Calculated properties

Q: What does OFR2 give for Hf3Zr3PdSb2 (P-62m)?
A: The volume is 21.1 Å3/atom.

Q: What does PBEsol give for Mn2S3 (R-3c) ((0001) biaxial strain, ε = -1%)?
A: The volume is 14.3 Å3/atom.

Q: What does HSE06 give for AuSi4Sb2 (C2/m) ((001) biaxial strain, ε = -1%)?
A: The volume is 21.2 Å3/atom.

Task: estimate the MACE-MPA-0+D3(BJ) (machine-learned potential) result for C8H4N2Se2 (P21/c) (at p = 1 GPa).
Answer: volume 13.0 Å3/atom

Q: What does r²SCAN+rVV10 give for V4N (Pm-3m) ((110) biaxial strain, ε = -1%)?
A: The volume is 11.9 Å3/atom.

Q: What does r2SCAN give for Ba4Rh2AgAuN2 (I4/mmm)?
A: The volume is 25.1 Å3/atom.

Task: estimate the r2SCAN result for MgAg2SiTe4 (I-42m) (-0.5% [110] uniaxial strain).
Answer: volume 31.2 Å3/atom

Q: What does HSE06 give for In2SnGeO7 (Cm)?
A: The volume is 13.8 Å3/atom.

Q: What does PBEsol give for LiHg2TlTe4 (I-42m)?
A: The volume is 33.9 Å3/atom.

Task: estimate the HSE06 result for Rh4BiP3S4 (P1) (42% unlike-species pairs, P1 ordering).
Answer: volume 16.0 Å3/atom

Q: What does r2SCAN give for Zr2GeC MAX phase?
A: The volume is 16.6 Å3/atom.

Task: estimate the PBEsol result for TaTe3Se (Ama2).
Answer: volume 27.0 Å3/atom

Q: What does r2SCAN give for Cd7STe6 (R3m)?
A: The volume is 33.8 Å3/atom.

Task: estimate the PBEsol result for MnFe3 (Pmma) (+4.5% [100] uniaxial strain).
Answer: volume 11.0 Å3/atom

In experiments on C4H12I4N2 (P-1) at ambient pressure, the volume is 14.74 Å³/atom (295 K, diffraction).
Task: estimate the PBEsol result for C4H12I4N2 (P-1) (at 1.5 GPa).
Answer: volume 12.9 Å3/atom

Task: estimate the PET-OMAD-S (machine-learned potential) result for Ga2Al4N3As3 (P3m1) (+0.8% [1-100] uniaxial strain).
Answer: volume 16.2 Å3/atom